Computed values

Crystal & Symmetry & Case & Theory & Remark & Result & observed \\
\hline
InB2P3 & R3, no. 146 & biaxially strained by +1% in the (11-20) plane & DFT (PBE) & - & calculated band gap 0.38 eV & - \\
YAlS3 & R-3c, no. 167 & - & SevenNet-l3i5 (machine-learned potential) & - & volume 19.8 Å³ per atom & - \\
CaIn2Al2 & Imm2 & - & DFT (LDA) & - & calculated band gap 0.00 eV & - \\
LaNbC2 & R-3m, no. 166 & - & DFT (PBEsol) & - & volume 14.2 Å³ per atom & - \\
Ni4TiSiO8 & F-43m & - & rigid-ion Morse (force field) & - & longitudinal speed of sound in a polycrystal 7.578 km/s; transverse speed of sound in a polycrystal 4.129 km/s; elastic Debye temperature 635.2 K & - \\
Al2InN3 & Cmc21, no. 36 & biaxially strained by +1.5% in the (001) plane & DFT (PBE) & without LO-TO splitting & highest zone-center phonon frequency 671 cm⁻¹ & - \\
MgPb & Pmma, no. 51 & biaxially strained by +3% in the (001) plane & DFT (PBE) & - & volume 27.7 Å³ per atom & - \\
WSTe & P63mc, no. 186 & - & PBE+D3(BJ) & - & bulk modulus 61 GPa & - \\
gallium nitride & - & biaxially strained by -0.5% in the (0001) plane & DFT (PBEsol) & - & strain normal to the (0001) plane 0.239 % & - \\
NbWS4 & - & sheet & AM05 & - & calculated band gap 0.00 eV & - \\
ZrMo2Cr & P2/m, no. 10 & - & rSCAN & - & density of states within about 0.2 eV of the Fermi level 0.788 states/eV per atom; mean Fermi velocity 4.750 10⁵ m/s & - \\
In5GaP2Sb4 & Cm, no. 8 & biaxially strained by +2% in the (001) plane & DFT (PBE) & - & lattice constant a 23.79 Å; lattice constant b 4.574 Å; lattice constant c 7.701 Å; density 5.031 g/cm³; mean distance to the nearest neighbour 2.677 Å; shortest distance from In to its first shell of neighbours 2.594 Å & - \\
GeHfO4 & P321, no. 150 & - & MACE-MPA-0 (machine-learned potential) & - & volume 22.6 Å³ per atom & GeHfO4 (I41/a): volume = 10.34 Å³/atom (diffraction) \\
Ba2SnPbO6 & Fm-3m & +2% biaxial strain in the (001) plane & PET-MAD-S 1.6+D3(BJ) (machine-learned potential) & - & lowest optical phonon at the zone centre (negative if imaginary) -107.9 cm⁻¹ & - \\
GeC4Si3 & P3m1 & at 20 GPa & DFT (PBE) & - & calculated band gap 1.14 eV & - \\
chromium tantalate & Pmn21, no. 31 & - & HSEsol & - & calculated band gap 1.99 eV & CrTaO4 (alloy, P42/mnm): band gap = 2.82 eV (UV-vis diffuse reflectance) \\